Simulation summary

Compound  Space group  Method  Result  experimental value
CaThTa2O8  C2  HSE06  calculated minimum direct band gap 5.97 eV  -
MgZnGe2As4  I-4  HSE06  calculated minimum direct band gap 1.22 eV  -
Zn3V2O8  R-3m  HSE06  calculated minimum direct band gap 4.64 eV; theoretical density 4.88 g cm⁻³; decomposition energy ΔEd (compound minus competing phases) 50 meV atom⁻¹  Zn3V2O8 (Cmce): band gap = 2.96 eV (powder, UV-vis absorption edge with integrating sphere); Zn3V2O8 (Cmce): density = 5000 kg/m³
MgMo2(OH)Te4Cl  P3m1  HSE06+D3  calculated minimum direct band gap 1.08 eV; theoretical density 6.74 g cm⁻³  -
CuGaGe2P4  I-42m  HSE06  calculated minimum direct band gap 0.98 eV  -
SrSiTeO6  P312  HSE06  calculated minimum direct band gap 5.69 eV  -
AgRuO4  I41/a  HSE06  calculated minimum direct band gap 0.77 eV  -
CdZnO2  P3m1  HSE06  calculated minimum direct band gap 1.53 eV  -